Computed values

Experimentally, KIO3 (P1) has an optical gap of 4.02 eV (single crystal, 298 K, optical absorption edge). According to HSE06, KIO3 in P213 has a calculated energy band gap of 5.46 eV.
At the r2SCAN+rVV10 level, TaVO5 in P21/c shows a formation energy from the elements of -2.83 eV per atom.
At the PBEsol level, Si: silicon with 3 N added and 1 Si removed, in charge state +1, structure 58a7dc shows a ΔE vs. initial structure of -1.42 eV.
In experiments on CuFeSb (P4/nmm), the ordered moment is 1.5 μB (for Fe, neutron powder diffraction) and the saturation moment per atom is 0.5667 μB (polycrystal, 2 K, SQUID magnetometry). According to r²SCAN, tetragonal CuFeSb in P4/nmm, No. 129 has a site magnetic moment (max.) of 2.82 Bohr magnetons, a magnetization of 0.63 T, an absolute spin polarisation at the Fermi level of 22 % and an energy advantage of parallel spin alignment over the best alternative arrangement of 17 meV per magnetic atom.
At the r²SCAN level, orthorhombic NiBa2Si in Cmcm, No. 63 shows a magnetic moment of 0.00 μB/atom.
At the r2SCAN+rVV10 level, trigonal CaKPO4 in P3m1, No. 156 shows a formation energy from the elements of -2.87 eV per atom.
At the r2SCAN+D4 level, rhombohedral CdCl2 in R-3m, No. 166 shows a smallest energy separation to the next band among states near the valence band maximum of 0.00 eV, a lowest hole effective mass in any crystal direction of 1.15 m_e, a hole effective mass in the heaviest direction of 2.60 m_e and a vertical energy spacing from the valence band edge to the next band below of 0.08 eV.
According to LDA, a slab of Ge(111) (surface site fractions ⅔ Cl and ⅓ H, lattice strain +1%) has a grafting energy E_graft of -0.344 eV per site.
According to PBE, the (001) surface of tetragonal NiTh2 in I4/mcm, No. 140 (no spin) has a specific surface energy of 1.23 J m⁻².
According to r2SCAN+rVV10, Cu2Si2S5 in C2 has a calculated energy band gap of 2.20 eV.
According to r²SCAN, the (211) surface of RhPtGe in Pnma has an electron work function of 4.82 eV.
According to r²SCAN, Ba2YFeO6 in Fm-3m has a magnetic moment of 0.00 μB/atom.